Calculated properties

Task: estimate the GGA-PBEsol result for GdPdBi in F-43m.
Answer: a-axis lattice constant 6.665 Å, mass density 10.61 g cm⁻³ and mean nearest-neighbor separation 2.886 Å
Experimentally, it has a = 6.691 Å (300 K, powder X-ray diffraction).

Q: What does PET-MAD-S 1.6 (machine-learned potential) give for Ag3Ru4 in R-3m (-2% biaxial strain in the (0001) plane)?
A: The strain energy is 19.68 meV atom⁻¹ and the half-trace of the in-plane stress tensor (compression negative) is -11.05 GPa.

Task: estimate the r²SCAN result for HfTaMn2 in I41/amd (remark: doubtful: it includes the strain energy of another functional's geometry).
Answer: formation energy from the elements -0.05 eV per atom

Q: What does r²SCAN give for BeCu2SnSe4 in Ama2?
A: The formation energy from the elements is -0.41 eV per atom.